As measured, CaFeOS (P63mc) has a volume of 17.29 Å³/atom (293 K, diffraction). Calculations on CaFeOS [Cmc21] with DFT (PBE) yield a mean atomic volume of 16.9 Å3/atom.
With PET-OMAD-S (machine-learned potential), we obtain for orthorhombic Br3CsPb [Pnma] (+2.4% (001) biaxial strain) a strain energy of 3.079 meV atom⁻¹ and an average in-plane stress (tensile positive) of 0.540 GPa.
Calculations on cubic perovskite O3SnSr with r2SCAN+SOC yield a me* of 0.22 m_0.
Experimentally, SnTe (Fm-3m) has a volume of 31.45 Å³/atom (diffraction). Calculations on SnTe [R3m] with DFT (PBEsol) yield a mean atomic volume of 31.1 Å3/atom.
In the lab, C (Fd-3m) shows a smallest direct gap of 7.3 eV (ultraviolet reflectance with Kramers-Kronig analysis). With GW (G0W0 from PBE), we obtain for C [Fd-3m] a calculated minimum vertical band gap of 7.436 eV.
Calculations on GaK2NaP2 [Ibam] (+3% uniaxial strain parallel to [010]) with DFT (PBE) yield a strain energy of 1.872 meV atom⁻¹ and a uniaxial stress (tension positive) of 0.807 GPa.
With RPBE, we obtain for Cr3FeSi4 [R3] (+3.6% (0001) biaxial strain) a calculated band gap Eg of 0.00 eV.
Calculations on Cd5HgTe6 [P3m1] with PET-OMat-S (machine-learned potential) yield a minimum optical phonon frequency ω_min at the Γ point (imaginary modes negative) of 16.24 cm^-1.
Calculations on FeNiO2 [P4/mmm] (-0.75% (001) biaxial strain) with r2SCAN+rVV10 yield a net magnetization of 1.50 μB/atom.
With RPBE, we obtain for Ag2Li [P-62m] (remark: doubtful: the k-mesh, or the interpolation on it, may be too coarse) an electronic density of states near the Fermi level (within about 0.2 eV) of 0.252 states/eV per atom.
Calculations on O6Pb2RuZr [P4/mmm] with MACE-MPA-0 (machine-learned potential) yield an E_form of -1.80 eV atom⁻¹.
In the lab, HfO3Pb (Pbam) shows a volume of 14.12 Å³/atom (diffraction). Calculations on HfO3Pb [P4mm] with SevenNet-0 (machine-learned potential) yield a mean atomic volume of 14.6 Å3/atom.
Calculations on Nb2SSe3 [P3m1] with DFT (PBEsol) (remark: doubtful: it includes the strain energy of another functional's geometry) yield an E_form of -0.95 eV atom⁻¹.
With DFT (PBEsol), we obtain for YPb3 [Pm-3m] (at 10 GPa) (remark: without LO-TO splitting) a highest Γ-point phonon frequency of 159 cm^-1.
With DFT (PBEsol), we obtain for Bi3La5 [P63/mcm] a mean atomic volume of 32.9 Å3/atom.
Calculations on Cd2Si2As3I3 [Cm] with DFT-LDA yield a mean atomic volume of 25.3 Å3/atom.